First-principles data

Calculations on monoclinic TiSeTe (#12) with r2SCAN+rVV10 (remark: without LO-TO splitting) yield a highest optical phonon frequency at Γ of 294 cm^-1. With DFT (r2SCAN), we obtain for wurtzite-derived Mg₂PN₃ (uniaxially strained by +1% along [001]) a computed smallest direct gap of 5.059 eV. With DFT-LDA, we obtain for cubic MgTiF₆ (#225) a volume per atom of 13.7 A^3/atom. With DFT-LDA, we obtain for hexagonal SnMgSe₂ (#186) (uniaxially strained by +1.6% along [1-100]) a strain energy per atom of 0.537 meV/atom and a uniaxial stress σ (positive in tension) of 0.446 GPa. With HISS, we obtain for tetragonal BaZn₂Sb (#99) a volume per atom of 29.5 A^3/atom. With DFT (r2SCAN), we obtain for rhombohedral Ba₂AuCu (#160) (uniaxially strained by -2.4% along [1-100]) a computed bandgap energy of 0.00 eV. Calculations on monoclinic TiGeN₂O (#9) with CAM-B3LYP+SOC yield a volume per atom of 15.3 A^3/atom. Calculations on rhombohedral InGaAl₃N₅ (#160) with hybrid DFT (HSE06) yield a computed smallest direct gap of 2.251 eV. Calculations on tetragonal MoRh (#123) with PET-OMAD-S (machine-learned potential) yield a shear modulus (VRH average) of 141.9 GPa, a VRH Young's modulus of 361.1 GPa, an elastic constant C11 of 521.1 GPa, an elastic constant C12 of 88.46 GPa, an elastic constant C13 of 176.9 GPa and an elastic constant C33 of 449.2 GPa. Calculations on tetragonal LiN₃ (#140) with DFT (PBEsol) yield a m_e* of 1.00 mₑ. Calculations on tetragonal MgCdGe₂As₄ (#82) (uniaxially strained by -1% along [100]) with PET-OMat-S (machine-learned potential) yield a strain energy per atom of 0.335 meV/atom and a uniaxial stress σ (positive in tension) of -0.443 GPa. With mBJ, we obtain for AgMn2InTe4 (I-42m) (+1.5% biaxial strain in the (001) plane, other dimensions held) a largest single-site spin moment (m_max) of 4.197 μ_B. Calculations on KBe2BO3F2 (R32) (-0.75% biaxial strain in the (10-10) plane) with rMS-RPBEl yield a computed bandgap energy of 6.72 eV. Experimentally, unstrained KBe2BO3F2 (R32) has an optical gap of 8.43 eV (UV absorption edge). Calculations on orthorhombic CaMgY₄O₈ (#38) with vdW-DF-cx (remark: doubtful) yield a hole conductivity effective mass (directional harmonic mean) of 1.237 mₑ. With HISS, we obtain for Pb6SnS7 (R-3m) a computed smallest direct gap of 0.812 eV. Calculations on tetragonal WRu₃Al₂ (#123) with HSE12s yield a volume per atom of 13.6 A^3/atom. Calculations on orthorhombic SnSiO₄ (#65) with RS-DDH yield a computed smallest direct gap of 4.812 eV. With HISS, we obtain for orthorhombic TiVGaAl (#47) a polycrystalline shear wave velocity of 3.843 km s⁻¹ and a θ_D from elastic constants of 518.7 K. Calculations on hexagonal Co₄PtNi (#191) (under 12 GPa pressure) with DFT (PBEsol) (remark: without LO-TO splitting) yield a highest optical phonon frequency at Γ of 323 cm^-1. With PET-OMat-S (machine-learned potential), we obtain for tetragonal NbVAu₂ (#123) ((110) in-plane biaxial strain of +1.5%, no out-of-plane cell relaxation) (remark: without LO-TO splitting) a highest optical phonon frequency at Γ of 171 cm^-1. With BEEF-vdW, we obtain for LaNi4Ge (Cmmm) a volume per atom of 15.2 A^3/atom. With DFT (PBEsol), we obtain for monoclinic In₂AlGaTe₄ (#8) a maximum zone-centre vibrational frequency of the computational cell of 328.8 cm^-1 and a mixing enthalpy with respect to Cm InAlTe₂ and Cm InGaTe₂ of 0.060 meV/atom. With DFT (r2SCAN), we obtain for tetragonal AgSc₃As₂Se₂ (#115) (at the lattice parameters of AgAl₃As₂Se₂) a lowest q = 0 optical phonon frequency ν_opt (minus sign if imaginary) of -55.34 cm^-1. With PET-OMAD-S (machine-learned potential), we obtain for trigonal GaAl₅PAs₅ (#156) (biaxial ε_∥ = -1.2%, (0001) plane) a volume per atom of 22.0 A^3/atom. Calculations on MgGa2HfO6 (R3) (+2.4% uniaxial strain along [11-20]) with DFT (r2SCAN) yield a lattice constant c of 13.71 angstrom, a ρ of 6.878 g/cm^3, an average nearest-neighbor distance ⟨d_NN⟩ of 1.950 angstrom, a shortest Hf–X distance (X in the first shell) of 2.027 angstrom, a longest Hf–neighbour distance in the first coordination sphere of 2.165 angstrom and an avg. transverse strain ε_T of -0.727 %. Calculations on V2S3 (R-3c) (at 6 GPa) with DFT (r2SCAN) yield an electronic density of states near the Fermi level (within about 0.2 eV) of 0.496 states/eV per atom. With hybrid DFT (HSE06), we obtain for tetragonal ScZrBi (#139) an elastic constant C33 of 166.8 GPa, an elastic constant C44 of 36.70 GPa, a Poisson's ratio from the Hill-averaged bulk and shear moduli of 0.304, a longitudinal sound velocity v_l (polycrystalline) of 4.078 km s⁻¹, a polycrystalline shear wave velocity of 2.163 km s⁻¹ and a θ_D from elastic constants of 249.2 K. With DFT (PBEsol), we obtain for tetragonal Rb₂HfBr₆ (#87) (remark: doubtful) a hole conductivity effective mass (directional harmonic mean) of 1.288 mₑ. With DFT (r2SCAN), we obtain for PbGeSTe (Cm) a hole conductivity effective mass (directional harmonic mean) of 0.312 mₑ. Calculations on Ti3NiCu8 (P-3m1) with hybrid DFT (HSE06) yield a computed bandgap energy of 0.00 eV. With PET-MAD-S 1.6 (machine-learned potential), we obtain for hexagonal Ta₂Al (#189) a formation energy per atom of -0.03 eV per atom. Measurements on Ta2Al (P42/mnm) find a formation enthalpy of -34.2 kJ/mol (298 K, Knudsen effusion mass spectrometry). Calculations on orthorhombic CaPtGe (#44) (under 4.5 GPa pressure) with SevenNet-0 (machine-learned potential) (remark: without LO-TO splitting) yield a highest optical phonon frequency at Γ of 212 cm^-1.